Computed values

optB88-vdW predicts that scheelite LiGdF4 has a formation energy of -3.94 eV per atom.
BLYP predicts that hcp Co (P63/mmc) has an average volume per atom of 11.3 A^3/atom. When it is measured, the volume is 11.08 Å³/atom (diffraction).